MgSiAs₂ in #33; r2SCANh; computed least direct gap 2.44 eV; density 3.59 g/cm³; energy above competing phases -20 meV/atom; vs measured: MgSiAs2 (I-42d): band gap = 1.83 eV
Sb5O6Cl3 in R-3; HSE; computed least direct gap 4.58 eV; density 1.84 g/cm³
FrPaS3 in Pm-3m; HSE; computed least direct gap 2.08 eV
Tl2SnAs2O6 in P-3m1; HSE; computed least direct gap 3.44 eV